DFT-LDA predicts that CaMg5As4 in P-3m1 has a computed band-gap energy of 0.88 eV.

r2SCAN+D3(BJ) predicts that GeH3Cl in Cmc21 (at p = 4.5 GPa) has a cell volume per atom of 12.5 A^3/atom.

DFT (PBEsol) gives CuAgHgI4 in I-4 a polycrystalline longitudinal sound velocity of 2.087 km s⁻¹, a transverse elastic wave velocity in the polycrystal of 1.126 km s⁻¹ and a Debye temperature ΘD from the average sound velocity of 115.8 K.

MACE-MPA-0 (machine-learned potential) gives Hf2V3Pt in R-3m a minimum optical phonon frequency ω_min at the Γ point (imaginary modes negative) of 77.96 cm^-1.

r2SCAN meta-GGA predicts that Ta2W2Mo in I4mm has a length of lattice vector a of 3.205 Å, a lattice parameter c of 16.10 Å, a density ρ of 16.57 g cm⁻³ and a mean NN distance of 2.756 Å.

Experiment gives InN (P63mc) a volume of 15.39 Å³/atom (diffraction). PET-OMat-S (machine-learned potential) gives InN in P-6m2 a cell volume per atom of 13.6 A^3/atom.

HSE06 hybrid DFT gives Ca4SSe3 in Cmmm (-2.4% (001) biaxial strain) a computed direct gap Eg,dir of 2.885 eV.

When TiPd3 (Pm-3m) is measured, the volume is 13.94 Å³/atom (diffraction). HSE06 hybrid DFT gives TiPd3 in I4/mmm a cell volume per atom of 14.8 A^3/atom.